## ordered Ge0.8Si0.2(100) (C2/m, no. 12), 17.2 Å film, hydrogen-capped
HSE06@PBE results
theoretical smallest direct gap: 1.500 eV
experimental value: Ge0.8Si0.2 (hexagonal (lonsdaleite, 2H) random alloy, P63/mmc): band gap = 0.57 eV (nanostructure, 4 K, photoluminescence)